tetragonal Ga2VZn [I-4m2] (uniaxially strained by +1.2% along [001]) was studied in vdW-DF3-opt2, where its mean density of states in a window of roughly ±0.2 eV centred on E_F equals 0.478 states/eV per atom, its mean Fermi speed equals 3.766 10⁵ m/s, its energy difference ΔE with respect to the unstrained lattice equals 1.221 meV/atom and its σ_uniaxial (tensile > 0) equals 2.284 GPa.

Within WC, tetragonal BaGe2Mn2 [I4/mmm] is found to have a mean density of states in a window of roughly ±0.2 eV centred on E_F of 0.612 states/eV per atom, a spin polarization ratio near the Fermi energy of -42.65 % and a maximum spin magnetic moment on a single atom of 2.301 Bohr magnetons. In the lab, it shows an ordered moment of 3.6 μB (for Mn, roughly, at 2 K, by neutron diffraction).

monoclinic AuCu3Pd [Cm] was studied in PBEsol, where its mean density of states in a window of roughly ±0.2 eV centred on E_F equals 0.326 states/eV per atom.

CaLaFe4Ge4 [P4/mmm] (on the lattice of CaLaRu4Ge4) was studied in optB86b-vdW+SOC, where its mean density of states in a window of roughly ±0.2 eV centred on E_F equals 0.719 states/eV per atom.

Within PBEsol, BaTi2HfO6 [P4/mmm] is found to have a mean density of states in a window of roughly ±0.2 eV centred on E_F of 0.458 states/eV per atom.

hexagonal AlCu2Ta [P6_3/mmc] was studied in WC, where its mean density of states in a window of roughly ±0.2 eV centred on E_F equals 0.277 states/eV per atom.

Within r²SCAN, trigonal LaO6Rh2 [P-31m] ((10-10)-plane biaxial strain: -2.4%) is found to have a mean density of states in a window of roughly ±0.2 eV centred on E_F of 0.300 states/eV per atom, a spin polarization ratio near the Fermi energy of -66.81 %, a maximum spin magnetic moment on a single atom of 0.809 Bohr magnetons, an energy difference ΔE with respect to the unstrained lattice of 8.722 meV/atom and a half-trace of the in-plane stress tensor (compression negative) of -4.116 GPa.

Within r²SCAN, Hf3VN [C2/m] is found to have a mean density of states in a window of roughly ±0.2 eV centred on E_F of 0.706 states/eV per atom.

L12 Fe3Ga [Pm-3m] (+0.75% uniaxial strain along [111]) was studied in HSE06, where its mean density of states in a window of roughly ±0.2 eV centred on E_F equals 0.372 states/eV per atom, its spin polarization ratio near the Fermi energy equals -35.05 % and its maximum spin magnetic moment on a single atom equals 2.842 Bohr magnetons. Measurements on unstrained Fe3Ga (Fm-3m) find an ordered moment of 2.18 μB (for Fe, 298 K, site D).

rhombohedral F6MoSr [R-3m] was studied in MS-B86bl, where its mean density of states in a window of roughly ±0.2 eV centred on E_F equals 0.708 states/eV per atom, its spin polarization ratio near the Fermi energy equals 100 % and its maximum spin magnetic moment on a single atom equals 1.735 Bohr magnetons.

MnFe3S4 [P-42m] was studied in PBEsol, where its mean density of states in a window of roughly ±0.2 eV centred on E_F equals 0.714 states/eV per atom, its spin polarization ratio near the Fermi energy equals -24.52 % and its maximum spin magnetic moment on a single atom equals 1.145 Bohr magnetons.

Within SCAN, trigonal Al4NiRh [P3m1] (remark: doubtful) is found to have a mean density of states in a window of roughly ±0.2 eV centred on E_F of 0.408 states/eV per atom.

trigonal AgIr2Rh3 [P3m1] was studied in vdW-DF, where its mean density of states in a window of roughly ±0.2 eV centred on E_F equals 1.305 states/eV per atom.

Within AM05, tetragonal Au3Pt4Sn [I4/mmm] is found to have a mean density of states in a window of roughly ±0.2 eV centred on E_F of 0.383 states/eV per atom.

NbTaIr6 [P-6m2] was studied in LAK, where its mean density of states in a window of roughly ±0.2 eV centred on E_F equals 0.345 states/eV per atom.

hexagonal Al2B6Sc [P6/mmm] was studied in PBEsol, where its mean density of states in a window of roughly ±0.2 eV centred on E_F equals 0.180 states/eV per atom.

trigonal Al2As3In2N [P3m1] was studied in HSE06, where its mean density of states in a window of roughly ±0.2 eV centred on E_F equals 0.041 states/eV per atom.

PdNb2Se6 [C2/m] (-1.5% biaxial strain in the (100) plane) was studied in HSE06+D3(BJ), where its mean density of states in a window of roughly ±0.2 eV centred on E_F equals 0.116 states/eV per atom.

hexagonal LuNi5 [P6/mmm] (uniaxially strained by +3% along [0001]) was studied in PBEsol, where its mean density of states in a window of roughly ±0.2 eV centred on E_F equals 1.070 states/eV per atom, its spin polarization ratio near the Fermi energy equals -23.85 %, its maximum spin magnetic moment on a single atom equals 0.344 Bohr magnetons, its energy difference ΔE with respect to the unstrained lattice equals 10.11 meV/atom and its σ_uniaxial (tensile > 0) equals 8.267 GPa.

monoclinic Nb2PdTe6 [C2/m] (uniaxially strained by -3% along [010]) was studied in r2SCAN+rVV10, where its mean density of states in a window of roughly ±0.2 eV centred on E_F equals 0.220 states/eV per atom, its energy difference ΔE with respect to the unstrained lattice equals 6.486 meV/atom and its σ_uniaxial (tensile > 0) equals -2.652 GPa.

Within LDA (VWN), NiPtAl2 [P4/mmm] (+3% shear strain between [100] and [001]) is found to have a mean density of states in a window of roughly ±0.2 eV centred on E_F of 0.413 states/eV per atom and a mean Fermi speed of 6.639 10⁵ m/s.

Within PBEsol, Ni3Sn4 [C2/m] (-3.6% uniaxial strain along [100], other dimensions held) (remark: doubtful: the average over energy may be far from the value at the Fermi level itself, and can even change the other way) is found to have a mean density of states in a window of roughly ±0.2 eV centred on E_F of 0.390 states/eV per atom.

tetragonal Co3Ru [P4/mmm] (same cell size and shape as FeCo3) was studied in PBEsol, where its mean density of states in a window of roughly ±0.2 eV centred on E_F equals 1.407 states/eV per atom, its spin polarization ratio near the Fermi energy equals -44.27 % and its maximum spin magnetic moment on a single atom equals 1.698 Bohr magnetons.

rhombohedral Ag2AuInLa4 [R-3m] was studied in HSE06, where its mean density of states in a window of roughly ±0.2 eV centred on E_F equals 0.571 states/eV per atom.